DFT results

Within DFT (r2SCAN), GaNbRhRu (F-43m, cubic) is found to have a V/N of 14.8 A^3/atom.

C7H5LaO7S (P-1, triclinic) was studied in r2SCAN+rVV10, where its V/N equals 10.9 A^3/atom. Experimentally, it has a volume of 11.18 Å³/atom (293 K, diffraction).